Calculated properties

Calculations on monoclinic Mg₂CdSn₅O₈ (space group Pm, no. 6) (at p = 6 GPa) with PBE+D3 yield a calculated band gap of 0.00 eV.

With RPBE, we obtain for tetragonal TiCuAl (space group I4mm, no. 107) (constrained to the NiCuAl lattice) a calculated band gap of 0.00 eV.

Calculations on hexagonal K₆CTe (space group P6̄m2, no. 187) with DFT (PBEsol) yield a calculated band gap of 0.00 eV.

Calculations on B20 CoSi (space group P2₁3, no. 198) (-1% (001) biaxial strain) with DFT (PBEsol) yield a calculated band gap of 0.00 eV.

Calculations on hexagonal SnSiC₂ (space group P6̄m2, no. 187) (constrained to the GeSiC₂ lattice) with hybrid DFT (HSE06) yield a calculated band gap of 0.92 eV.

With GW (G0W0 from PBE), we obtain for w-BAs a calculated band gap of 1.71 eV. Experiment gives BAs (zincblende, F-43m) a band gap of 1.83 eV (single crystal, UV-Vis transmission).

With optB88-vdW, we obtain for tetragonal TaMoIr₂ (space group P4/mmm, no. 123) a calculated band gap of 0.00 eV.

Calculations on hexagonal WMoSe₄ (space group P6̄m2, no. 187) with optB88-vdW yield a calculated band gap of 0.93 eV. Measurements on Mo0.5W0.5Se2 (monolayer, P63/mmc) find an optical gap of 1.57 eV (monolayer, 300 K, photoluminescence).

Calculations on tetragonal Sc₂Y₃GaN₆ (space group P4mm, no. 99) with SCAN yield a calculated band gap of 0.64 eV.

With r2SCAN+SOC, we obtain for Ti6GaPb (space group P-6m2) (at 4 GPa) a calculated band gap of 0.00 eV.

With r2SCANh, we obtain for KLaHfTiO6 (space group Pmm2) (+2.4% biaxial strain in the (100) plane) a calculated band gap of 3.74 eV.

Calculations on orthorhombic HfZrO₄ (space group Pmmn, no. 59) (+2.25% shear deformation between [100] and [001]) with vdW-DF2 yield a calculated band gap of 4.24 eV.